Ba₂MgAu (space group R3m, No. 160), (112̄0) slab, film 4.7 angstroms in thickness; r2SCAN meta-GGA; workfunction: 2.49 eV
TaNiSi (space group P-62m), (10-10) surface, 10.6 Å film; r2SCAN meta-GGA; surface formation energy: 2.90 J m-2
Fe8Ir (space group I4/mmm), (110) surface, 12.1 Å film; GGA-PBEsol; magnetic moment per atom: 2.28 Bohr magnetons per atom
NaCrSe₂ (space group R3m, No. 160), (112̄0) slab, film 9.3 angstroms in thickness; DFT-LDA; maximum atom-resolved spin moment: 3.420 μB
HfTiN (space group C2/m), (001) surface, 19.4 Å film; GGA-PBEsol; workfunction: 3.82 eV
RhCo4 (space group R-3m); GGA-PBEsol; bulk elastic modulus: 237 GPa
ScTiSnN (space group P63mc); GAM; calculated band gap: 0.00 eV
B1 InSe, (001) slab, film 8.7 angstroms in thickness; HSE12s (remark: doubtful); workfunction: 4.33 eV [observed: InSe (R3m): work function 4.5 eV ((001) face, XPS secondary-electron cutoff)]
AgBSe₂ (space group I4̄2d, No. 122), (110) slab, film 4.0 angstroms in thickness; r2SCAN+D3(BJ)-ATM; electron affinity χ: 3.59 eV
C₃N (space group Cmmm, No. 65); sX-LDA; calculated E_LUMO − E_HOMO: 0.059 eV
Hf₂ZrTiSe₈ (space group P2/m, No. 10), vanadium replacing Hf, site fraction 1/6; r2SCAN+D3(BJ); unit-cell edge length a: 8.828 Å; b-axis lattice constant: 3.689 Å; c: 8.860 Å; mean distance between the dopant and its 6 nearest neighbours: 2.569 Å; lattice volume change on a per-atom basis: -1.982 %
Ca₂AuN (space group Cmcm, No. 63), (110) slab, film 3.4 angstroms in thickness; GGA-PBEsol; valence band maximum below the vacuum level: 2.65 eV
Sc₄InGeC₂ (space group P6̄m2, No. 187), neutral In-on-Sc antisite (site 1 of 2), 32 atoms/cell; r2SCAN meta-GGA; density of electronic states g(E) within roughly 0.4 eV on either side of the Fermi level: 0.344 states/eV per atom
Mg₂ZnO₃ (space group C2/c, No. 15); GGA-PBEsol; bulk elastic modulus: 169 GPa
Pb2SSe (space group Cmmm); optB88-vdW; formation energy per atom: -0.67 eV/atom
Fr₂LiInCl₆ (space group Fm3̄m, No. 225), neutral Fr vacancy defect, 30 atoms/cell; GGA-PBEsol (remark: doubtful); net spin magnetisation per cell: 0.378 μB; maximum atom-resolved spin moment: 0.052 μB